Boltzmann equation in PET-MAD, on a structure that the potential relaxed and DFT didn't predicts that Ca4ZnO5 (No. 166) (temperature: 300) has a mean lattice thermal conductivity at 300 K by the Boltzmann equation in a learned potential of 2.73 W/(m K), a lattice thermal conductivity in its best direction at 300 K by the Boltzmann equation in a learned potential of 3.29 W/(m K), a lattice thermal conductivity in its worst direction at 300 K by the Boltzmann equation in a learned potential of 1.60 W/(m K), a ratio of the best direction's lattice thermal conductivity to the worst's at 300 K by the Boltzmann equation in a learned potential of 2.06, a mean lattice thermal conductivity with one isotope of each element at 300 K by the Boltzmann equation in a learned potential of 2.75 W/(m K) and a mean width of the phonons, as a share of their frequency, at 300 K by the Boltzmann equation in a learned potential of 7.80 %.
Boltzmann equation in r2SCAN predicts that rocksalt GaN (No. 225) has a share of the lattice thermal conductivity that is tunnelling between modes at 300 K by the Boltzmann equation in r2SCAN of 5.34 %, a ratio of the best direction's lattice thermal conductivity to the worst's at 300 K by the Boltzmann equation in r2SCAN of 1.00, a lattice thermal conductivity in its worst direction at 300 K by the Boltzmann equation in r2SCAN of 10.84 W/(m K), a mean width of the phonons, as a share of their frequency, at 300 K by the Boltzmann equation in r2SCAN of 5.94 %, a mean lattice thermal conductivity at 300 K by the Boltzmann equation in r2SCAN of 10.84 W/(m K) and a mean lattice thermal conductivity in r2SCAN at 300 K in grains of 50 nm of 6.4 W/(m K). Experimentally, GaN (P63mc) has a thermal conductivity of 195 W/(m K) (300 K, handbook value).